Computed values

r2SCAN+rVV10 gives LiTlZn2Br6 (No. 15) an average volume per atom of 30.5 Å³ per atom.
r2SCAN gives TaAsTe (No. 71) an average volume per atom of 21.2 Å³ per atom.
r2SCAN gives LiMgHf2Rh4 (No. 166) an average volume per atom of 15.4 Å³ per atom.
r2SCAN+rVV10 gives C12H14N4O2 (No. 14) an average volume per atom of 8.5 Å³ per atom. In the lab, it shows a volume of 9.33 Å³/atom (288 K, diffraction).
r2SCAN+rVV10 predicts that Ca(O2)Cl2 (No. 12) has an average volume per atom of 23.5 Å³ per atom. In experiments on Ca(O2)Cl2 (Ccce), the volume is 10.39 Å³/atom (diffraction).
r2SCAN gives Fe6Co (No. 148) an average volume per atom of 11.6 Å³ per atom.
r2SCAN predicts that V8CrMn2 (No. 12) has an average volume per atom of 12.9 Å³ per atom.
r2SCAN gives ZnGaAl (Amm2) an average volume per atom of 16.3 Å³ per atom.
r2SCAN predicts that BaLaPt2As2 (No. 164) has an average volume per atom of 24.4 Å³ per atom.
r2SCAN+rVV10 predicts that C10H12CdO8 (No. 15) has an average volume per atom of 9.0 Å³ per atom.
r2SCAN predicts that Co2Zn2Ge (No. 164) has an average volume per atom of 13.5 Å³ per atom.
r2SCAN gives ZrTi2CuN (No. 123) an average volume per atom of 14.7 Å³ per atom.
r2SCAN+rVV10 predicts that Ba3P (No. 63) has an average volume per atom of 42.4 Å³ per atom.
r2SCAN predicts that Ca7Sb3N2 (Cmmm) has an average volume per atom of 24.2 Å³ per atom.
r2SCAN predicts that YZrZn17 (No. 160) has an average volume per atom of 15.1 Å³ per atom.
r2SCAN+rVV10 predicts that Mg2SeBr2 (No. 166) has an average volume per atom of 24.0 Å³ per atom.